Calculated properties

crystal; space group; case; method; remark; result; experimental value
PtPd3 (100); I4/mmm; thickness t = 7.8 Å; HSE06; doubtful: it includes the strain energy of another functional's geometry; surface energy 1.6 J/m2; -
Pt4CuAl3 (100); Fmmm; thickness t = 9.9 Å; LDA; doubtful: it includes the strain energy of another functional's geometry; surface energy 2.2 J/m2; -
Ca2MgPt7P3; I-4m2; -; HISS; -; density of states within about 0.4 eV of the Fermi level 0.222 states/eV per atom; -
HfMnIr2Co2Al2; P-4m2; neutral Co-on-Hf antisite, 32-atom cell, from the pure elements; r²SCAN; -; formation energy 2.2 eV; -
Sc5PSe4 (100); I4/m; thickness t = 17.0 Å; r²SCAN; -; density of states within about 0.2 eV of the Fermi level 0.591 states/eV per atom; -
WMn2Ga (110); Fm-3m; thickness t = 4.1 Å; GGA-PBEsol; -; net magnetic moment 0.8 μB/atom; -
LaVNiP2; I-4m2; (100) surface, 7.6 Å film; r²SCAN; -; electron affinity 3.8 eV; -
Mg4PtCu (100); I422; thickness t = 9.6 Å; PET-OMat-S (machine-learned potential); -; surface energy 1.1 J/m2; -
In2Ga5Sb7; R3m; neutral Ga vacancy (site 4 of 5), 42-atom cell; GGA-PBEsol; doubtful: the moment doesn't fit the electron count, so bands are partly filled on this k-mesh; "net spin moment of the cell 0.556 μB; largest spin moment on one atom 0.063 μB"; -
Mg4Ag3; I4/mmm; (100) surface, 5.0 Å film; r²SCAN; -; "mean distance to the nearest neighbour 2.825 Å; distance between the film's outermost nuclei 3.524 Å; shortest distance between two atoms 2.803 Å"; -
MgSc2Au4Al; R-3m; Sn-for-Mg substitution, 1/4 substitution; r²SCAN; -; density of states within about 0.4 eV of the Fermi level 0.414 states/eV per atom; -
Ca3PdAl3Ge2; P31m; Si-for-Ge substitution, 1/6 substitution; GGA-PBEsol; -; substitution energy 0.3 eV; -
Rh2NiAl4 (0001); R-3m; thickness t = 13.3 Å; HSE06; -; density of states within about 0.2 eV of the Fermi level 0.262 states/eV per atom; -
K2TiF5 (100); Immm; thickness t = 6.0 Å; r²SCAN; -; net magnetic moment 0.1 μB/atom; -
Ga2AlP2As; P1; neutral P-site vacancy (site 4 of 4), pure-element reservoirs, 24-atom supercell; PBEsol+D3(BJ); doubtful: it includes the strain energy of another functional's geometry; formation energy 3.3 eV; -
germanium monosulfide (GeS); P3m1; 2D slab, N = 2 layers; HSEsol; doubtful; electron affinity 4.9 eV; GeS (Pnma): electron affinity 4.11 eV (photoemission ionisation energy minus band gap)